Computed values

crystal; symmetry; system; method; remark; result; experimental value
Pb2Si5C5Sn2; R3m; on the lattice of Ge2Si5C5Sn2; rMS-RPBEl; -; N(E) within ~0.4 eV of E_F 0.236 states/eV per atom; -
C20H12N4NiS8; P-1, triclinic; under an applied pressure of 2 GPa; LDA; -; "N(E) within ~0.4 eV of E_F 0.106 states/eV per atom; largest atomic spin magnetic moment 0.001 μ_B"; -
Ba6Zn2HgIn3; Immm, orthorhombic; -; MS-B86bl; -; N(E) within ~0.4 eV of E_F 0.749 states/eV per atom; -
Cr2Se3; P-31c, trigonal; (0001)-plane biaxial strain: +3%; PBEsol; -; "N(E) within ~0.4 eV of E_F 0.341 states/eV per atom; spin polarization ratio near the Fermi energy 82.25 %; largest atomic spin magnetic moment 3.005 μ_B; strain energy per atom 12.56 meV per atom; direction-averaged in-plane stress σ_ip (positive for tension) 3.457 GPa"; unstrained Cr2Se3 (R-3): ordered moment = 2.6 μB (for Cr, 6.5 K, quoted from the magnetic structure study of Adachi et al.)
Sn2Cu5S7; C2, monoclinic; biaxially strained by +2.4% in the (100) plane, cell otherwise fixed; r2SCAN; -; "N(E) within ~0.4 eV of E_F 0.418 states/eV per atom; strain energy per atom 10.76 meV per atom; direction-averaged in-plane stress σ_ip (positive for tension) 3.699 GPa"; -
Lu6Se5; C2/m; +1.6% biaxial strain in the (001) plane; r2SCAN+D3(BJ)-ATM; -; N(E) within ~0.4 eV of E_F 0.537 states/eV per atom; -
Nb2WVS8; Pmm2, orthorhombic; -; r2SCAN+D3(BJ); -; "N(E) within ~0.4 eV of E_F 0.316 states/eV per atom; largest atomic spin magnetic moment 1.232 μ_B"; -
ordered Cr3Sn0.5Si0.5; P-3, trigonal; -; LDA; -; N(E) within ~0.4 eV of E_F 0.830 states/eV per atom; -
Pt6CoSi7; P4/mmm, tetragonal; -; AM05; -; N(E) within ~0.4 eV of E_F 0.427 states/eV per atom; -
Sr4In2P; I4_1/amd, tetragonal; -; SOGGA; -; N(E) within ~0.4 eV of E_F 0.603 states/eV per atom; -
ordered ZrS0.5Se1.25Te0.25; P3m1, trigonal; (0001)-plane biaxial strain: +1.5%; rev-vdW-DF2; doubtful; N(E) within ~0.4 eV of E_F 0.252 states/eV per atom; -
In2Al4N3As3; P3m1, trigonal; -; N12; -; N(E) within ~0.4 eV of E_F 0.116 states/eV per atom; -
Ca3Au2Zn2Sb4; P-3m1; -2.4% biaxial strain in the (0001) plane; HSE06; -; N(E) within ~0.4 eV of E_F 0.110 states/eV per atom; -
VAu2; Cmcm; -; HSE06; -; "N(E) within ~0.4 eV of E_F 0.326 states/eV per atom; largest atomic spin magnetic moment 2.510 μ_B"; -
L10 PdFe; P4/mmm, tetragonal; -; LAK; not the ground state; "N(E) within ~0.4 eV of E_F 0.871 states/eV per atom; largest atomic spin magnetic moment 3.472 μ_B"; ordered moment = 3.01 μB (for Fe, extrapolated from room temperature to 0 K, by neutron diffraction)
IrRh3Al12; Imm2, orthorhombic; shear strain of +1.8% between the [100] and [001] directions; PBEsol; -; "N(E) within ~0.4 eV of E_F 0.223 states/eV per atom; strain energy per atom 0.437 meV per atom; shearing stress (τ) 0.570 GPa"; -
U2Ni3Al; P63/mmc; -; HSE06; -; "N(E) within ~0.4 eV of E_F 0.598 states/eV per atom; spin polarization ratio near the Fermi energy 17.82 %; largest atomic spin magnetic moment 1.537 μ_B"; -
Fe13Ni; Amm2; -0.75% biaxial strain in the (100) plane; PBEsol; doubtful; "N(E) within ~0.4 eV of E_F 1.194 states/eV per atom; spin polarization ratio near the Fermi energy 5.35 %; largest atomic spin magnetic moment 1.530 μ_B; strain energy per atom 2.275 meV per atom; direction-averaged in-plane stress σ_ip (positive for tension) -5.033 GPa"; -
C4N5S3; P-1, triclinic; -; LDA; -; N(E) within ~0.4 eV of E_F 0.184 states/eV per atom; -
PdSiTe; Pca21; -; PBEsol; -; "N(E) within ~0.4 eV of E_F 0.204 states/eV per atom; G_Hill 51.64 GPa; E_VRH 134.4 GPa; Poisson's ratio ν_H in the Hill approximation 0.301; isotropic aggregate V_P 4.952 km s⁻¹; transverse sound velocity v_t of the polycrystalline aggregate 2.642 km s⁻¹"; -
Ta2WTiSe8; P-6m2, hexagonal; -; LDA; -; N(E) within ~0.4 eV of E_F 0.474 states/eV per atom; -
LiZrNiIn; P4_222, tetragonal; -; HSE06; -; N(E) within ~0.4 eV of E_F 0.370 states/eV per atom; -
FeCdGa5; Ama2, orthorhombic; -; LDA; -; N(E) within ~0.4 eV of E_F 0.433 states/eV per atom; -
Hf2NbVN4; P-1, triclinic; P-1 atomic arrangement with 60% mixed pairs; PBEsol+SOC; -; N(E) within ~0.4 eV of E_F 0.264 states/eV per atom; -